Computed values

Calculations on La$_{2}$Zn$_{6}$Ge$_{3}$ (space group P$\bar{6}$2m, no. 189) with r2SCAN yield a theoretical VBM–CBM gap of 0.00 eV.
Calculations on RbK(OH)Br (space group P21/m) with HSE06 yield a theoretical VBM–CBM gap of 5.12 eV.
Calculations on CaPa(PO$_{4}$)$_{2}$ (space group P$\bar{1}$, no. 2) with HSE06 yield a theoretical VBM–CBM gap of 3.11 eV.
In experiments on MgMoO4 (C2/m), the optical gap is 4.97 eV (the energy at which the edge's Urbach tails converge, from 100 to 500 K, by optical absorption, on a single crystal). With HSE06, we obtain for MgMoO$_{4}$ (space group Cmcm, no. 63) a theoretical VBM–CBM gap of 5.43 eV.
Calculations on LaInTe$_{2}$ (space group Amm2, no. 38) with HSE06 yield a theoretical VBM–CBM gap of 0.45 eV.
With HSE06, we obtain for Cs2Ho2HfS6 (space group C2/m) (remark: 4f levels left out) a theoretical VBM–CBM gap of 2.91 eV.
Calculations on ZrPd3 (space group P63/mmc) with r2SCAN yield a theoretical VBM–CBM gap of 0.00 eV.
Calculations on Fr$_{2}$TeCl$_{4}$ (space group I4/mmm, no. 139) with HSE06 yield a theoretical VBM–CBM gap of 3.25 eV.
With HSE06, we obtain for Ca2Pd3O8 (space group R-3m) a theoretical VBM–CBM gap of 2.78 eV.
Calculations on GeTeBr (space group C2/m, no. 12) with HSE06 yield a theoretical VBM–CBM gap of 1.32 eV.
Calculations on SrTm$_{2}$O$_{4}$ (space group Pnma, no. 62) with HSE06 (remark: 4f levels left out) yield a theoretical VBM–CBM gap of 5.39 eV.
With HSE06, we obtain for CuZnGe$_{2}$O$_{6}$ (space group C2/c, no. 15) a theoretical VBM–CBM gap of 3.67 eV.